Calculated properties

HfWO5 [Pm], N substituting for O (N_{O}) (site 2 of 5), dopant: N, 20%
functional: GGA-PBEsol
unit-cell edge length a: 3.838 angstrom
b: 3.812 angstrom
lattice constant c: 6.554 angstrom
average bond length at the dopant site (2 nearest neighbors): 2.035 angstrom
volume change per atom: -0.303 %

AcH2 [Fm-3m], (111) surface, 16.9 Å thick film
functional: r²SCAN+rVV10
remark: doubtful: it includes the strain energy of another functional's geometry
specific surface energy: 0.75 J m⁻²

cubic InP [F-43m]
functional: GGA-PBEsol
average volume per atom: 25.3 A^3/atom
lab value: volume = 25.41 Å³/atom (diffraction)

Al3P2As [Imm2], (010) surface, 17.6 Å thick film
functional: GGA-PBEsol
specific surface energy: 0.98 J m⁻²

Mg2Cd2ZnHgTe6 [C2]
functional: PET-MAD-S 1.6 (machine-learned potential)
transverse wave speed cT in a polycrystalline solid: 1.646 km/s
Debye characteristic temperature from elastic data: 170.4 K

Fe4Co, film, in (100) orientation,, parent-cubic {211} orientation, with a thickness of about 11 Å
functional: revPBE
net magnetic moment μ: 2.39 μ_B/atom

zinc-blende CdSe [F-43m]
functional: GGA-PBE
average volume per atom: 29.8 A^3/atom
lab value: CdSe (P63mc): volume = 28.05 Å³/atom (diffraction)

Cd4S3Te [R-3m], (11-20) surface, 9.7 Å thick film
functional: GGA-PBEsol
density of states within about 0.2 eV of the Fermi energy: 0.209 states/eV per atom

K4HfCS6 [Imm2], (010) surface, 17.0 Å thick film
functional: DFT-LDA
ionization potential: 4.64 eV

ReMoO6 [P4/nmm], vanadium substituting for Re, on 1 of 4 sublattice sites
functional: PET-OMAD-S (machine-learned potential)
remark: doubtful: it relaxed to a cell whose proportions differ from the given one's by over 8%
substitution energy: -0.78 eV

NbWS4 [R3m], neutral S vacancy (V_{S}) (site 1 of 4), 24-site supercell, all Δμ = 0 relative to the elemental phases
functional: vdW-DF
remark: doubtful: it includes the strain energy of another functional's geometry
formation energy: 3.04 eV

BiTeCl [P63mc], Se substituting for Cl, 1 in 8
functional: r²SCAN+D3(BJ)
total spin magnetic moment of the cell: 0.957 μ_B
highest spin moment of any atom: 0.173 μ_B

IrTe2 [C2/m], (001) surface, 8.8 Å thick film
functional: GGA-PBEsol
specific surface energy: 0.94 J m⁻²

Ga2SbBi [R3m], (11-20) surface, 4.5 Å thick film
functional: GGA-PBE
conduction band minimum below the vacuum level: 3.82 eV

PtAu [P4/mmm], (110) surface, 6.0 Å thick film
functional: GGA-PBEsol
remark: doubtful: the k-mesh, or the interpolation on it, may be too coarse
density of states within about 0.2 eV of the Fermi energy: 0.955 states/eV per atom

TaWMo2Si8 [Pmmm], neutral Si vacancy (V_{Si}) (next to 4 Mo, 5 Si and 1 Ta), 24-atom simulation cell
functional: r2SCAN meta-GGA
mean outward displacement of first-shell atoms from the defect site: 0.010 angstrom
max. displacement of host atoms: 0.119 angstrom

KSbO3 [R-3], (10-11) surface, 9.1 Å thick film
functional: r²SCAN+D3(BJ)
remark: doubtful: it includes the strain energy of another functional's geometry
specific surface energy: 0.89 J m⁻²

β-brass (CuZn), (110) surface, 6.2 Å thick film
functional: GGA-PBE
remark: doubtful: it includes the strain energy of another functional's geometry
specific surface energy: 1.06 J m⁻²

TiCoGa5 [P4/mmm], neutral Ga interstitial, 28-atom cell, from the pure elements
functional: GGA-PBE
formation energy: 2.42 eV

GeGa2Sb2Te7 [P3m1]
functional: r²SCAN+rVV10
unit-cell edge length a: 4.150 angstrom
lattice constant c: 23.58 angstrom

In2Ga2As3Sb [Amm2]
functional: GGA-PBE
unit-cell edge length a: 4.310 angstrom
b: 8.574 angstrom
lattice constant c: 12.23 angstrom

NiFe, film, in (001) orientation,, ~9 Å thick ({10-10} of the parent hexagonal lattice)
functional: GGA-PBEsol
net magnetic moment μ: 1.66 μ_B/atom

Sb4SeTe5 [C2/m]
functional: GGA-PBEsol
GH: 23.50 GPa
Hill-averaged Young's modulus: 58.28 GPa
Poisson's ratio (Voigt–Reuss–Hill average): 0.240
polycrystalline longitudinal elastic wave velocity vl: 3.243 km/s
transverse wave speed cT in a polycrystalline solid: 1.897 km/s
Debye characteristic temperature from elastic data: 200.2 K

Al2TeSe [R3m], sheet, 3 layers
functional: PBE+D3(BJ)
energy of cleavage: 0.29 J m⁻²

o-SiP, atomically thin sheet, 2-layer
functional: HSE06 hybrid DFT
remark: doubtful: the result may have an error that comes from the set-up or the analysis
ionization potential: 5.99 eV

B-Ta2O5
functional: GGA-PBEsol
average volume per atom: 12.0 A^3/atom
lab value: Ta2O5 (Pmmm): volume = 12.73 Å³/atom (diffraction)

Cs3RbBr2I2 [R-3m], (10-10) surface, 6.0 Å thick film
functional: GGA-PBE
remark: doubtful: it includes the strain energy of another functional's geometry
specific surface energy: 0.17 J m⁻²

fcc Cu
functional: PBE+D3(BJ)
density of states within about 0.2 eV of the Fermi energy: 0.296 states/eV per atom
average Fermi velocity: 11.02 10⁵ m/s

K2Na3Ag3Se4 [Cm]
functional: GGA-PBE
formation enthalpy: -0.75 eV per atom

Mg4GeSiO8 [Ima2]
functional: MACE-MPA-0 (machine-learned potential)
compression modulus: 149 GPa

C15 RbBi2, K-on-Rb substitution, site fraction 1/8
functional: revPBE+D3(BJ)
substitution energy: -0.03 eV

BiSbSeTe2 [R3m], atomically thin sheet, 3-layer
functional: PBE+D3(BJ)
remark: doubtful: the gap is so narrow that the bands may be inverted
me*: 0.08 m0